Within WC, In₃Ni₂ in P3̄m1, trigonal (remark: doubtful: it includes the strain energy of another functional's geometry) is found to have an E_f of -0.22 eV atom⁻¹. As measured, it has a formation enthalpy of -104 kJ/mol (at 298 K). Within DFT (r2SCAN), Cd₂Li₂PAs in R3m, rhombohedral is found to have an E_f of -0.59 eV atom⁻¹. Within DFT (LDA), MgGe2S2Se in Immm is found to have an E_f of -0.67 eV atom⁻¹. Within PET-OMAD-S+D3(BJ) (machine-learned potential), In₂Mg₂Se₃Te₂ in P3̄m1, trigonal is found to have an E_f of -0.69 eV atom⁻¹. Al4AsSb3 in P3m1 was studied in SCAN (remark: doubtful: it includes the strain energy of another functional's geometry), where its E_f equals -0.28 eV atom⁻¹. Within WC, RuW₄Ta in P3̄m1, trigonal is found to have an E_f of 0.01 eV atom⁻¹. KSe in P6₃/mmc, hexagonal was studied in PET-OMAD-S (machine-learned potential), where its E_f equals -0.92 eV atom⁻¹. Within optB88-vdW, TiW₂Si₂C₅ in P3m1, trigonal is found to have an E_f of 0.16 eV atom⁻¹. Within DFT (PBEsol), ZnPtZr in Cmcm, orthorhombic is found to have an E_f of -0.84 eV atom⁻¹. Within rVV10, Ta₄C₂Se₂TeS in Cm, monoclinic is found to have an E_f of -0.73 eV atom⁻¹. Within optPBE-vdW, Ag₂Ta in Cmcm, orthorhombic is found to have an E_f of 0.42 eV atom⁻¹. Within DFT (r2SCAN), PbSnLi₂Se₃ in Cm, monoclinic is found to have an E_f of -0.89 eV atom⁻¹. WMoN₂ in P6̄m2, hexagonal was studied in DFT (PBEsol), where its E_f equals -0.12 eV atom⁻¹. HfZrNbTe6 in P3m1 was studied in DFT (r2SCAN) (remark: doubtful: it includes the strain energy of another functional's geometry), where its E_f equals -0.83 eV atom⁻¹. CuRuWNb in Pmm2, orthorhombic was studied in PET-OMat-S (machine-learned potential), where its E_f equals 0.10 eV atom⁻¹. Within hybrid DFT (HSE06), AlZnB₄ in Immm, orthorhombic (remark: doubtful: it includes the strain energy of another functional's geometry) is found to have an E_f of 0.10 eV atom⁻¹. InPd₆Hf in P4/mmm, tetragonal was studied in PET-OMat-S (machine-learned potential), where its E_f equals -0.70 eV atom⁻¹. TiZrSi in P6̄2m, hexagonal was studied in SCAN (remark: doubtful: it includes the strain energy of another functional's geometry), where its E_f equals -0.84 eV atom⁻¹. Cd₃MgSeTe₃ in Amm2, orthorhombic was studied in MACE-MPA-0 (machine-learned potential), where its E_f equals -0.62 eV atom⁻¹. TaHf₂CN₂ in I4/mmm, tetragonal was studied in DFT (LDA) (remark: doubtful: it includes the strain energy of another functional's geometry), where its E_f equals -1.65 eV atom⁻¹. Within DFT (PBEsol), NiPtTi₂Si₂ in Pmn2₁, orthorhombic is found to have an E_f of -0.99 eV atom⁻¹. Within DFT (r2SCAN), Ni₂RhSc in P4/mmm, tetragonal is found to have an E_f of -0.49 eV atom⁻¹. Within RPA@r²SCAN, MgZnO2 in P3m1 is found to have an E_f of -2.35 eV atom⁻¹. Au₂SiS₃ in Cmc2₁, orthorhombic was studied in SCAN+rVV10, where its E_f equals -0.41 eV atom⁻¹. Within r²SCAN+rVV10, Pt₃CaB in P4mm, tetragonal (remark: doubtful: it includes the strain energy of another functional's geometry) is found to have an E_f of -0.76 eV atom⁻¹. LiCa₂SrN in P4/mmm, tetragonal was studied in DFT (LDA) (remark: doubtful: it includes the strain energy of another functional's geometry), where its E_f equals -0.50 eV atom⁻¹. Within DFT (PBEsol), Cs2SnBr3ClI2 in Fmm2 is found to have an E_f of -1.35 eV atom⁻¹. ReSnS₄ in R3m, rhombohedral was studied in r²SCAN+D3(BJ), where its E_f equals -0.30 eV atom⁻¹. Within rev-vdW-DF2, CdK₂GeTe₄ in I4̄, tetragonal is found to have an E_f of -0.54 eV atom⁻¹. Within SCAN, Ca₂K₂IBr₅ in Amm2, orthorhombic (remark: doubtful: it includes the strain energy of another functional's geometry) is found to have an E_f of -2.24 eV atom⁻¹. Within DFT (LDA), CuAgLa₂ in P4/mmm, tetragonal is found to have an E_f of -0.15 eV atom⁻¹. Mg₃PbSSe₃ in Pmm2, orthorhombic was studied in PET-OMat-S (machine-learned potential), where its E_f equals -1.04 eV atom⁻¹.